Computed values

monoclinic Al<sub>2</sub>In<sub>2</sub>BP<sub>5</sub> (space group No. 8)
functional: LDA
calculated band-gap energy: 0.61 eV

Cd3Hg5O8 (space group P1)
functional: r²SCAN+D3(BJ)
calculated band-gap energy: 0.87 eV

MgSnSTe (space group Amm2)
functional: HSE06
calculated band-gap energy: 0.00 eV

tetragonal Sr<sub>3</sub>Ge<sub>2</sub>O<sub>7</sub> (space group No. 139), uniaxial strain ε = -1.5% along [110]
functional: HSE06
calculated band-gap energy: 3.40 eV

tetragonal NbGaCa<sub>2</sub>O<sub>6</sub> (space group No. 87)
functional: DD-r²SCANH
calculated band-gap energy: 6.04 eV

monoclinic C<sub>6</sub>F<sub>4</sub>S<sub>4</sub> (space group No. 14)
functional: DD-r²SCANH
calculated band-gap energy: 3.01 eV

monoclinic Sc<sub>5</sub>RbTe<sub>8</sub> (space group No. 12), uniaxial strain ε = +1% along [100]
functional: HSE06
calculated band-gap energy: 1.11 eV

tetragonal CdBa<sub>4</sub>O<sub>5</sub> (space group No. 87), keeping the Ba<sub>4</sub>SrO<sub>5</sub> lattice
functional: HSE06
calculated band-gap energy: 3.27 eV

CuAgAl2S3Te (space group P1), P1 order with 50% unlike pairs
functional: SCAN0
calculated band-gap energy: 2.53 eV

antipolar orthorhombic ZrO<sub>2</sub>, +1.6% biaxial strain parallel to (001), zero out-of-plane strain
functional: evGW0@PBEsol
calculated band-gap energy: 5.36 eV
observed: unstrained ZrO2 (P21/c): band gap 5.3 eV

ZrHfSnSe6 (space group P3m1), on the lattice of ZrTiSnSe6
functional: r²SCAN+rVV10
calculated band-gap energy: 0.51 eV

CSe2 (space group Cmce), at 0.5 GPa
functional: HSE06+D3
calculated band-gap energy: 2.88 eV